Simulation summary

| compound | symmetry | expt. | method | result |
|---|---|---|---|---|
| SbTeI (antimony telluroiodide) | C2/m | volume 34.63 Å³/atom (diffraction) | r²SCAN+rVV10 | volume 35.7 Å³/atom |
| Ga₂NiNd | Cmmm | - | DFT (PBE) | formation energy -0.63 eV/atom |
| TcFeSr₂O₆ | C2/m | - | DFT (r2SCAN) | density 5.83 g/cm³; energy above competing phases -24 meV/atom; cohesive energy 5.55 eV/atom; states at Fermi level 0.29 per eV per atom |
| Mn₂CuCl₆ | C2/m | - | r²SCAN+U+rVV10 | magnetic moment 1.00 μB/atom |
| BiLiNa₄ | R3m | - | r²SCAN+rVV10 | calculated band gap 0.00 eV |
| CrScSi₂S₆ | P2/c | - | DFT (PBE) | formation energy -0.92 eV/atom |
| LaReB4 | Cmmm | - | DFT (r2SCAN) | shear modulus 168 GPa; Young's modulus 396 GPa |
| delta-aluminum oxyhydroxide | Pmn2₁ | density 3.533 g/cm³ (δ) | DFT (r2SCAN) | density 3.54 g/cm³; energy above competing phases 26 meV/atom |
| RuSc₃C₄ | C2/m | - | DFT (PBE) | magnetic moment 0.00 μB/atom |
| Al₂NiS₄ | P3m1 | - | DFT (r2SCAN) | density 2.98 g/cm³; cohesive energy 4.39 eV/atom |
| GaNb4Te4Se4 | F-43m | - | DFT (PBE) | largest atomic moment 0.14 μB; magnetisation 0.03 T; size of the spin polarisation at Fermi level 70 %; lead of parallel spins over the best other order 1 meV per magnetic atom |
| BaZnSe₂O₆ | P-1 | - | DFT (PBE) | density 3.37 g/cm³; cohesive energy 4.17 eV/atom |